DFT results

[M05-2X] trigonal InGa₃Al₂Sb₆ in P3m1, trigonal: theoretical bandgap = 2.9 eV
[PBEsol] cubic RhAsS in P2₁3, cubic: theoretical bandgap = 1.2 eV; vs measured: RhAsS (phase not stated): band gap 1.2 eV
[BLYP] W4Mo in Fmmm, +2.4% uniaxial strain along [010]: theoretical bandgap = 0.0 eV
[r²SCAN+D3(BJ)] trigonal Sc₃In₂GaN₆ in P3m1, trigonal: theoretical bandgap = 1.6 eV
[HSE06] trigonal Cd₆TeSe₅ in P31m, trigonal: theoretical bandgap = 1.5 eV
[LDA] zinc-blende AlAs, under biaxial strain of -0.75% in the (110) plane: theoretical bandgap = 1.2 eV; vs measured: unstrained AlAs (F-43m): band gap 2.16 eV
[DD-PBE0] orthorhombic Rb₂AuBi in Cmcm, orthorhombic: theoretical bandgap = 1.4 eV
[PBEsol] K4Se3S in P3m1: theoretical bandgap = 1.0 eV